DFT results

CdGa4O7 (space group C2/c), neutral Ga monovacancy (site 2 of 2), cell size N_atoms = 24 by GGA-PBEsol (remark: doubtful) -> calculated largest spacing between adjacent energy levels near the Fermi level 1.592 eV
W3MoS7Se (space group Pm), sheet, 2 layers by rev-vdW-DF2 (remark: doubtful) -> ionization potential (IP) 5.28 eV
AuBr3K(100) (space group C2/m), film thickness 10.8 Å by HSE -> calculated electronic band gap 1.22 eV
Ge3NiY2 (space group P6/mmm), substitutional Zn impurity at the Ni site, substituted fraction x = 1/4 by r²SCAN -> mean density of states in a window of roughly ±0.4 eV centred on EF 0.346 states/eV per atom
MnPZr (space group Pnma) by GGA-PBEsol -> total magnetic moment per atom 0.62 Bohr magnetons per atom [lab value: net moment = 0.633 μB/atom (at 50 K, by magnetometry, on a single crystal)]
AuCu (space group Pmma) by AM05 -> mean density of states in a window of roughly ±0.4 eV centred on EF 0.284 states/eV per atom
AsGa4In2N5 (space group P3), neutral interstitial In, 36-atom simulation cell, with respect to the elemental phases by mBEEF (remark: doubtful: it includes the strain energy of another functional's geometry) -> defect formation enthalpy ΔHf 7.74 eV
Ba2HN (space group P-3m1) by AFQMC -> cohesion energy 3.382 eV/atom
Al2C5Hf2Ti2 (space group R-3m), neutral Ti monovacancy, 33-atom simulation cell, with respect to the elemental phases by GGA-PBEsol -> defect formation enthalpy ΔHf 5.36 eV
PdRh2Ti3 (space group P4/mmm) by r²SCAN -> cell length a 2.935 angstrom, c lattice constant 10.44 angstrom, ρ 8.412 g/cm3, nearest-neighbor distance averaged over all atoms 2.687 angstrom, minimum nearest-neighbour distance 2.640 angstrom
Al3Cu4 (space group R-3), neutral Cu-on-Al antisite defect, cell size N_atoms = 28 by HSE -> mean density of states in a window of roughly ±0.4 eV centred on EF 0.149 states/eV per atom
Sn4P7N (space group R3) by SG4 (remark: doubtful: it includes the strain energy of another functional's geometry) -> ΔHf 0.05 eV/atom
C2CoSc, (100) film, ≈12 Å thick, Co → Ni substitution at the outermost Co sites by HISS -> calculated electronic band gap 0.00 eV
MgZn2N2 (space group P-3m1), (10-11) surface, 5.1 Å film by GGA-PBEsol -> conduction band minimum below the vacuum level 3.56 eV
AsPSr2Zn(110) (space group Cmc21), film thickness 12.2 Å by r²SCAN -> ionization potential (IP) 2.73 eV
Mn2NiPt6(001) (space group Fmmm), film thickness 11.6 Å by DFT-LDA (remark: not the ground state; doubtful: it includes the strain energy of another functional's geometry) -> surface energy σ 2.58 J/m2
HfMgO3(10-11) (space group R-3), film thickness 17.5 Å by WC -> ionization potential (IP) 6.12 eV
Ag2KRbTe2 (space group P-3m1), substitutional Co impurity at the Ag site, substituted fraction x = 1/8 by AM05 (remark: doubtful: it includes the strain energy of another functional's geometry) -> substitution energy E_sub 2.25 eV
CrPdRh6 (space group P4/mmm) by r²SCAN (remark: doubtful) -> total magnetic moment per atom 0.02 Bohr magnetons per atom
Ga4Mg2Zn3(110) (space group Fmmm), film thickness 8.8 Å by HISS (remark: doubtful: the cells may differ in a second way, such as a distortion that only some of them made, so their differences needn't come from the stated change) -> workfunction 4.00 eV
elpasolite F6NaNiRb2(110), film thickness 11.8 Å by r²SCAN -> workfunction 6.28 eV
Cu2IrMg3(10-10) (space group P-3m1), film thickness 11.4 Å by HSE -> calculated electronic band gap 0.00 eV
AsBeGeP (space group I212121), neutral Be-on-As antisite defect, 64-atom simulation cell, with respect to the elemental phases by r²SCAN -> defect formation enthalpy ΔHf 2.99 eV
MgAg2TeSe4 (space group Imma), (110) surface, 5.6 Å film by HSE -> conduction band minimum below the vacuum level 4.39 eV